Calculated properties

At the rigid-ion Morse (force field) level, cubic BaZrO3 (initial space group R3m) shows an average volume per atom of 14.8 Å3/atom. When it is measured, the volume is 14.73 Å³/atom (diffraction).
According to DFT-LDA, ordered CuIn0.5Ga0.5O2 [No. 10] (remark: without LO-TO splitting) has a highest phonon wavenumber at q = 0 (without LO–TO splitting) of 706 1/cm.
According to DFT (PBE), B2 RuAl [Pm-3m] (+2.4% uniaxial strain along [001], other dimensions held) has an electronic density of states near the Fermi level (within about 0.2 eV) of 0.829 states/eV per atom, a mean Fermi velocity ⟨v_F⟩ of 5.325 10⁵ m/s, an E_strain of 7.200 meV/atom and a uniaxial tensile stress (negative in compression) of 7.042 GPa.
At the DFT (PBE) level, In3AlO6 [R3] (-0.8% uniaxial strain along [0001]) shows an avg. transverse strain ε_T of 0.182 %.